Calculations on 2H β-CuCNS with hybrid DFT (HSE06) yield a theoretical largest spacing between adjacent energy levels near the Fermi level of 3.495 eV and a theoretical E_LUMO − E_HOMO of 3.495 eV. As measured, it has a band gap of 3.6 eV. Calculations on substitutional In on the Zn site (In_Zn) in AuCu3Zn4 intermetallic (No. 123) (1 of 16 replaced) with DFT (PBEsol) yield a substitution energy E_sub of 0.56 eV. With DFT (r2SCAN), we obtain for substitutional Al on the Ge site (Al_Ge) (site 2 of 3) in ordered Sn0.125Ge0.75Si0.125 (No. 82) (1 of 24 replaced) a substitution energy E_sub of 0.31 eV. With hybrid DFT (HSE06), we obtain for neutral antisite Al on the Ru sublattice (Al_Ru) in Hf2RuAl3 intermetallic (No. 166) (supercell size: 24 atoms) a DOS within ~0.4 eV of EF of 0.480 states/eV per atom.